SevenNet-0 (machine-learned potential) gives the (010) surface of orthorhombic ordered HgSe0.5Te0.5 in Pmn2_1 (9.0 Å thick film) a surface formation energy of 0.04 J m⁻². hybrid DFT (HSE06) gives AlSb in F-43m a computed bandgap energy of 1.77 eV. Experiment gives it a band gap of 1.6 eV. AM05 gives the (001) surface of orthorhombic Ca2PN3 in Cmce (5.6 Å thick film) (remark: doubtful: it includes the strain energy of another functional's geometry) a surface formation energy of 1.21 J m⁻². DFT-PBEsol gives a Pb-on-Ga substitution in hexagonal URhGa in P-62m (16.7% Pb-doped) a D(E) averaged from about 0.4 eV below to about 0.4 eV above E_F of 1.734 states/eV per atom, a spin polarization around the Fermi energy of 57.26 %, a M_tot per cell of 10.16 Bohr magnetons and a highest spin moment of any atom of 1.516 Bohr magnetons. DFT-PBEsol gives a neutral F vacancy defect (site 2 of 3) in monoclinic KFeAgF6 in C2 (27-atom supercell, referenced to the pure elements) an E_f of 2.16 eV. TM gives the (100) surface of tetragonal KLiS in P4/nmm (17.1 Å thick film) an electron affinity (EA) of 1.65 eV. hybrid DFT (HSE06) predicts that hexagonal FrZnAs in P-6m2 has a computed largest energy gap near the Fermi level of 0.639 eV and a computed E_LUMO − E_HOMO of 0.639 eV. DFT-PBEsol predicts that tetragonal CoIrPt2Si2 in P-4m2 has a cell volume per atom of 13.5 Å³ per atom. PET-MAD-S 1.6+D3(BJ) (machine-learned potential) predicts that an Y-on-Sn substitution in Cu3Au-type Pd3Sn (1 in every 8 substituted) has a ΔE_sub of -1.54 eV. GAM predicts that the (11-20) surface of rhombohedral SrMg2Zn2In2 in R-3m (6.9 Å thick film) (remark: doubtful: it includes the strain energy of another functional's geometry) has a surface formation energy of 0.38 J m⁻². DFT (LDA) gives an Al-on-Ga substitution in orthorhombic perovskite LaGaO3 (25% Al-doped) a computed largest energy gap near the Fermi level of 4.032 eV and a computed E_LUMO − E_HOMO of 4.032 eV. Experimentally, undoped LaGaO3 (orthorhombic perovskite, Pnma) has a band gap of 4.4 eV. hybrid DFT (HSE06) predicts that the (100) surface of orthorhombic CdHg2STe2 in Imm2 (8.9 Å thick film) has a computed smallest direct gap of 1.209 eV. DFT (r2SCAN) gives trigonal ZrNb2WN4 in P3m1 a D(E) averaged from about 0.2 eV below to about 0.2 eV above E_F of 0.385 states/eV per atom. MACE-MPA-0+D3(BJ) (machine-learned potential) gives Ga4SnSb2Te in Fmm2 a K_0 of 49 GPa. PET-OMAD-S (machine-learned potential) predicts that monoclinic InAl2P3 in Cc has a Debye temperature from elastic wave velocities of 395.6 K. DD-r²SCANH gives a neutral Rb-on-Au antisite in Rb5AuO2Po in P4/mmm (36-atom cell) a computed largest energy gap near the Fermi level of 2.774 eV and a computed E_LUMO − E_HOMO of 2.774 eV. DFT-PBEsol predicts that monoclinic In2MnZr2Se6 in C2/m has a cell volume per atom of 25.2 Å³ per atom. DFT-PBEsol predicts that the (11-20) surface of hexagonal Ti4AuAsN2 in P-6m2 (4.6 Å thick film) has a D(E) averaged from about 0.2 eV below to about 0.2 eV above E_F of 0.674 states/eV per atom. SG4 predicts that Ca4Se3 in R-3m (remark: doubtful: it includes the strain energy of another functional's geometry) has a formation energy from the elements of -1.65 eV/atom. HSE12s gives rhombohedral PtCu6 in R-3 a D(E) averaged from about 0.4 eV below to about 0.4 eV above E_F of 0.229 states/eV per atom. LDA (VWN) gives the (110) surface of Sc3Si in Pnma (8.2 Å film) a D(E) averaged from about 0.2 eV below to about 0.2 eV above E_F of 1.481 states/eV per atom. hybrid DFT (HSE06) predicts that a neutral Pd vacancy (8-fold site) in Pd8AuSn6 in R-3 (30-atom cell, from the pure elements) (remark: doubtful: it includes the strain energy of another functional's geometry) has an E_f of 1.31 eV. HSE12s predicts that the (100) surface of tetragonal Pt2CuIn in I4/mmm (8.1 Å thick film) (remark: doubtful: the k-mesh, or the interpolation on it, may be too coarse) has a WF of 4.64 eV. PBEsol+DMFT gives TiO2-II a computed bandgap energy of 4.08 eV. In experiments on TiO2 (Pbcn), the band gap is 3.18 eV (powder, nanostructure, valence-loss EELS and UV-VIS diffuse reflectance). HISS gives Li substituting for Ag in PtAg3 in Pm-3m (1 in 24) a D(E) averaged from about 0.4 eV below to about 0.4 eV above E_F of 0.207 states/eV per atom. TM predicts that a neutral Fe-on-Ge antisite in hexagonal Fe6BGe2 in P-62m (27-atom supercell, referenced to the pure elements) (remark: doubtful: it includes the strain energy of another functional's geometry) has an E_f of 1.50 eV. hybrid DFT (HSE06) gives tetragonal RuPtNi2Al4 in P4mm (remark: doubtful: it includes the strain energy of another functional's geometry) a formation energy from the elements of -0.89 eV/atom. hybrid DFT (HSE06) gives a sheet of Li2IrCl6 in R-3 (1 layer) a magnetization M of 0.11 μB/atom. DFT (r2SCAN) predicts that tetragonal NdTe2 in P4/nmm has a magnetization M of 1.07 μB/atom. SOGGA gives orthorhombic Ti3Nb13 in Amm2 a D(E) averaged from about 0.4 eV below to about 0.4 eV above E_F of 1.532 states/eV per atom. DFT-PBEsol predicts that a Hg-on-Au substitution in tetragonal ordered Mg1.5Zn0.5Au in P4/mmm (1 in every 16 substituted) has a ΔE_sub of 0.66 eV. r²SCAN+rVV10 gives a Sb-on-Se substitution (site 2 of 4) in trigonal Mo2CrS2Se4 in P3m1 (1 in every 16 substituted) (remark: doubtful) a change in cell volume per atom of 3.686 %.